Simulation summary

Formula & Space group & System & Theory & Remark & Calculated band-gap energy [eV] & lab value \\
\hline
ZrO$_2$ & - & slab cut parallel to the (100) plane, ~9 Å thick & HSE06@PBE & - & 4.9 & - \\
Pt3S3TeSe2 & - & sheet & HSE06@PBE & - & 1.9 & - \\
PbCaF$_4$ & P2$_1$/m, No. 11 & (010) surface, film 7.5 angstroms in thickness & HSE06@PBE & - & 6.1 & - \\
ferroelectric NaNO$_2$ & - & (010) surface, film 5.4 angstroms in thickness & MS2 & - & 3.0 & bulk NaNO2 (Imm2): optical gap = 3.14 eV (293 K) \\
Al3BiAsSb & P3m1 & (11-20) surface, 8.6 Å film & DFT-HSE06 & - & 1.3 & - \\
InBAsP & Pmn2$_1$, No. 31 & - & HSE06@PBE & - & 0.8 & - \\
β-PtI$_2$ & P2$_1$/c, No. 14 & (001) surface, film 6.8 angstroms in thickness & DFT-PBEsol & - & 0.3 & - \\
Cd$_2$CaP$_2$ & P$\bar{3}$m1, No. 164 & (11$\bar{2}$0) surface, film 8.6 angstroms in thickness & PBE0@PBE & - & 2.0 & bulk Cd2CaP2 (P-3m1): band gap = 1.58 eV (powder, photoluminescence) \\
Pd$_3$Rb$_2$Se$_4$ & Fddd, No. 70 & (010) surface, film 11.1 angstroms in thickness & DFT-PBEsol & - & 0.0 & - \\
epsilon-GaTe & - & two-dimensional structure, 3 monolayers & HSE06@PBE & - & 1.1 & GaTe (C2/m): band gap = 1.67 eV (nanostructure, 4 layers, room-temperature photoluminescence peak) \\
MoW$_2$Ge$_6$ & C222, No. 21 & - & r2SCAN+D3(BJ)-ATM & - & 0.0 & - \\
Ta$_2$O$_5$ & Cmmm, No. 65 & (010) surface, film 6.6 angstroms in thickness & DFT-PBE & - & 1.9 & bulk Ta2O5 (Amm2): band gap = 4.0 eV (powder, diffuse reflectance) \\
ZnPS3 & C2/m & sheet, 1 layer & HSE06@PBE & - & 3.4 & bulk ZnPS3 (C2/m): optical gap = 3.4 eV \\
Sb2SSeTe(010) slab & P2_1/m, monoclinic & 6.1 Å film & DFT-PBEsol & doubtful: the cell's symmetry or starting geometry may have kept it from a lower structure & 0.0 & - \\
ZnCdSSe & P3m1, No. 156 & - & HSE06@PBE & - & 2.0 & Cd0.5Zn0.5S0.5Se0.5 (wurtzite, P63mc): band gap = 2.45 eV (film, 300 K, optical transmission) \\
B27 TiSi & - & (100) surface, film 16.3 angstroms in thickness & DFT-PBEsol & - & 0.0 & bulk TiSi (Pnma): band gap = 0 eV (metallic, no gap) \\
Al$_3$Ga$_5$N$_3$Sb$_5$ & P3m1, No. 156 & - & DFT-HSE06 & - & 0.0 & - \\
Bi2Sb2STeSe4 & Pm, monoclinic & two-dimensional crystal, 2 layers & r2SCAN+rVV10 & - & 0.5 & - \\
Sr2HfRuO6 & I4/m & - & DFT-HSE06 & - & 0.0 & - \\
ZrHfN$_2$ & P4/mmm, No. 123 & (110) surface, film 4.5 angstroms in thickness & optB88-vdW & - & 0.0 & - \\
Pt$_5$PdGe$_3$ & Amm2, No. 38 & (010) surface, film 17.3 angstroms in thickness & DFT-PBE & - & 0.0 & - \\
α-AgF2 & Pbca & sheet, 1 layer & rev-vdW-DF2 & - & 0.0 & bulk AgF2 (alpha-AgF2, Pbca): band gap = 2.2 eV (ceramic, spectroscopic ellipsometry) \\
MoPBr & P6$_3$mc, No. 186 & two-dimensional structure, 3 monolayers & DFT (LDA) & - & 0.0 & - \\
wurtzite GaP & P63mc & (11-20) surface, 9.6 Å film & HSE06@PBE & - & 2.3 & GaP (P63mc): band gap = 2.19 eV (nanostructure, film, 10 K, photoluminescence excitation) \\
AlSc$_2$N$_3$ & Immm, No. 71 & - & vdW-DF2 & - & 0.7 & - \\
GaSc$_2$N$_3$ & - & slab cut parallel to the (10$\bar{1}$0) plane, ~8 Å thick ({211} of the parent cubic lattice), outermost Sc replaced by Y & GLLB-SC & - & 2.6 & - \\
In$_2$Sb$_2$Te$_3$Se$_3$ & - & two-dimensional structure & DFT-HSE06 & - & 0.7 & - \\
1T-HfS$_2$ & P$\bar{3}$m1, No. 164 & - & GLLB-SC & - & 1.8 & band gap = 2.0 eV (indirect) \\
cuprite Cu$_2$O & - & (111) surface, film 7.3 angstroms in thickness & PBEsol+U & - & 0.9 & bulk Cu2O (cuprite, Pn-3m): band gap = 2.0 eV \\
MgCl$_2$ & Pmma, No. 51 & two-dimensional structure, 3 monolayers & TPSS & - & 4.8 & bulk MgCl2 (R-3m): band gap = 9.2 eV \\
Zn$_2$Li$_2$PAs & R3m, No. 160 & (11$\bar{2}$0) surface, film 8.3 angstroms in thickness & DFT (LDA) & - & 1.2 & - \\
SnAu$_3$Li$_2$ & C2/m, No. 12 & - & DFT-PBE & - & 0.0 & - \\